DFT results

At the PET-OMAD-S (machine-learned potential) level, InN [F-43m] shows an atomic volume of 16 A^3/atom. In experiments on InN (P63mc), the volume is 15.39 Å³/atom (diffraction). At the PET-MAD-S 1.6+D3(BJ) (machine-learned potential) level, SnHfS4 [P2/m] shows an atomic volume of 23 A^3/atom. At the PET-OMat-S (machine-learned potential) level, W2CoNi [Pmmm] shows an atomic volume of 13 A^3/atom. According to PBE, Co12MgLiP8 [P-6m2] has an atomic volume of 11 A^3/atom.